Computed values

alpha-GeTe; DFT-r2SCAN; electronic dielectric permittivity εel (r2SCAN meta-GGA): 38.92 [experiment: electronic permittivity 35 (2e+20 carriers per cm³, p-type)]
Cr5(PO4)4 (P-1); DFT-r2SCAN; energy of the first peak relative to the first inflection point: 5.2 eV
α-Ga2O3; PBE0; static k value: 14.2 [experiment: Ga2O3 (alpha, corundum, R-3c): static permittivity 12.14 (film, in the basal plane, 300 K, infrared ellipsometry with LST relation)]
Sc3GeTe2 (R-3m); DFT-r2SCAN; magnetization M: 0.00 μB/atom